First-principles data

hybrid DFT (HSE06) gives monoclinic AuNaSe2 [P2_1/c, monoclinic] a theoretical smallest valence-to-conduction band separation at the same k-point of 1.73 eV, a theoretical band gap including spin-orbit coupling of 1.57 eV and a theoretical direct band gap with SOC of 1.72 eV.
r2SCAN+U gives rhombohedral CeAg2CsBr6 [R3, rhombohedral] a theoretical smallest valence-to-conduction band separation at the same k-point of 2.03 eV.
hybrid DFT (HSE06) gives triclinic VO2 [P-1, triclinic] a theoretical smallest valence-to-conduction band separation at the same k-point of 2.47 eV.
hybrid DFT (HSE06) predicts that TiIr2Be [Fm-3m] has a theoretical smallest valence-to-conduction band separation at the same k-point of 0.43 eV, a theoretical band gap including spin-orbit coupling of 0.26 eV and a theoretical direct band gap with SOC of 0.35 eV.
hybrid DFT (HSE06) predicts that monoclinic VP2O6 [C2/c, monoclinic] has a theoretical smallest valence-to-conduction band separation at the same k-point of 4.16 eV.
hybrid DFT (HSE06) predicts that monoclinic VTaO4 [C2/m, monoclinic] has a theoretical smallest valence-to-conduction band separation at the same k-point of 3.16 eV and a theoretical band gap including spin-orbit coupling of 3.13 eV.
r2SCAN+rVV10 predicts that C4H5O2N3 [P21] has a theoretical smallest valence-to-conduction band separation at the same k-point of 3.81 eV.
hybrid DFT (HSE06) gives rhombohedral V2AlGaO6 [R3, rhombohedral] a theoretical smallest valence-to-conduction band separation at the same k-point of 2.92 eV.
hybrid DFT (HSE06) gives AgIrTe2 [R-3m] a theoretical smallest valence-to-conduction band separation at the same k-point of 1.67 eV, a theoretical band gap including spin-orbit coupling of 0.33 eV and a theoretical direct band gap with SOC of 1.47 eV.
hybrid DFT (HSE06) predicts that rhombohedral Mn4MgO8 [R-3m, rhombohedral] has a theoretical smallest valence-to-conduction band separation at the same k-point of 1.43 eV.
hybrid DFT (HSE06) gives orthorhombic CuLaSrTeS2 [Cmcm, orthorhombic] a theoretical smallest valence-to-conduction band separation at the same k-point of 1.70 eV, a theoretical band gap including spin-orbit coupling of 1.63 eV and a theoretical direct band gap with SOC of 1.63 eV.
hybrid DFT (HSE06) gives PaBr4F [I4/m] a theoretical smallest valence-to-conduction band separation at the same k-point of 3.26 eV, a theoretical band gap including spin-orbit coupling of 2.97 eV and a theoretical direct band gap with SOC of 3.09 eV.
hybrid DFT (HSE06) gives monoclinic V2Bi4O11 [Cm, monoclinic] a theoretical smallest valence-to-conduction band separation at the same k-point of 3.77 eV, a theoretical band gap including spin-orbit coupling of 3.41 eV and a theoretical direct band gap with SOC of 3.52 eV.
hybrid DFT (HSE06) gives BaCoO2 [P3121] a theoretical smallest valence-to-conduction band separation at the same k-point of 2.76 eV.
hybrid DFT (HSE06) predicts that orthorhombic ScAsSe [Pnma, orthorhombic] has a theoretical smallest valence-to-conduction band separation at the same k-point of 1.07 eV and a theoretical band gap including spin-orbit coupling of 0.41 eV.
hybrid DFT (HSE06) predicts that orthorhombic AlMnGeO5 [Pnnm, orthorhombic] has a theoretical smallest valence-to-conduction band separation at the same k-point of 3.92 eV.
hybrid DFT (HSE06) gives monoclinic CrMnRbSe3 [P2_1/m, monoclinic] a theoretical smallest valence-to-conduction band separation at the same k-point of 1.94 eV.
hybrid DFT (HSE06) gives monazite-type LaAsO4 a theoretical smallest valence-to-conduction band separation at the same k-point of 6.47 eV and a theoretical band gap including spin-orbit coupling of 6.35 eV.
DFT (r2SCAN) gives K2Pt [Fm-3m] a theoretical smallest valence-to-conduction band separation at the same k-point of 1.63 eV and a theoretical band gap including spin-orbit coupling of 1.13 eV.
DFT (r2SCAN) predicts that orthorhombic PuPr2N4 [Pbam, orthorhombic] (remark: 4f levels left out) has a theoretical smallest valence-to-conduction band separation at the same k-point of 0.77 eV and a theoretical band gap including spin-orbit coupling of 0.60 eV.
hybrid DFT (HSE06) gives CsNdMgTe3 [Cmcm] (remark: 4f levels left out) a theoretical smallest valence-to-conduction band separation at the same k-point of 2.41 eV, a theoretical band gap including spin-orbit coupling of 2.04 eV and a theoretical direct band gap with SOC of 2.17 eV.
hybrid DFT (HSE06) gives RaCo2(PO4)2 [R-3] a theoretical smallest valence-to-conduction band separation at the same k-point of 4.30 eV and a theoretical band gap including spin-orbit coupling of 3.96 eV.
r2SCAN+rVV10 predicts that triclinic C10H19NO6 [P1, triclinic] has a theoretical smallest valence-to-conduction band separation at the same k-point of 5.62 eV.
hybrid DFT (HSE06) predicts that tetragonal Hg2CaBaF8 [I-4m2, tetragonal] has a theoretical smallest valence-to-conduction band separation at the same k-point of 4.35 eV, a theoretical band gap including spin-orbit coupling of 4.22 eV and a theoretical direct band gap with SOC of 4.22 eV.
hybrid DFT (HSE06) predicts that monoclinic MoMgO4 [P2/c, monoclinic] has a theoretical smallest valence-to-conduction band separation at the same k-point of 3.94 eV and a theoretical band gap including spin-orbit coupling of 3.71 eV. Experiment gives MoMgO4 (C2/m) an optical gap of 4.97 eV (the energy at which the edge's Urbach tails converge, from 100 to 500 K, by optical absorption, on a single crystal).
DFT (r2SCAN) predicts that orthorhombic Zr2EuLaO7 [Imma, orthorhombic] has a theoretical smallest valence-to-conduction band separation at the same k-point of 0.61 eV.
hybrid DFT (HSE06) gives monoclinic Ta2Fe4O9 [Cc, monoclinic] a theoretical smallest valence-to-conduction band separation at the same k-point of 3.05 eV and a theoretical band gap including spin-orbit coupling of 3.02 eV.
hybrid DFT (HSE06) gives monoclinic Zn2Sr3P4 [C2/m, monoclinic] a theoretical smallest valence-to-conduction band separation at the same k-point of 0.30 eV, a theoretical band gap including spin-orbit coupling of 0.25 eV and a theoretical direct band gap with SOC of 0.29 eV.
r2SCAN+U gives tetragonal TaMnRa2O6 [I4/mmm, tetragonal] a theoretical smallest valence-to-conduction band separation at the same k-point of 1.56 eV and a theoretical band gap including spin-orbit coupling of 1.28 eV.
hybrid DFT (HSE06) gives monoclinic NpCaLiO5 [C2/c, monoclinic] a theoretical smallest valence-to-conduction band separation at the same k-point of 2.96 eV, a theoretical band gap including spin-orbit coupling of 2.64 eV and a theoretical direct band gap with SOC of 2.64 eV.
hybrid DFT (HSE06) gives monoclinic CeCaGeO5 [C2/c, monoclinic] a theoretical smallest valence-to-conduction band separation at the same k-point of 4.25 eV, a theoretical band gap including spin-orbit coupling of 4.12 eV and a theoretical direct band gap with SOC of 4.12 eV.
hybrid DFT (HSE06) gives orthorhombic Ag2BaSiSe2S2 [Fmm2, orthorhombic] a theoretical smallest valence-to-conduction band separation at the same k-point of 2.19 eV and a theoretical band gap including spin-orbit coupling of 1.60 eV.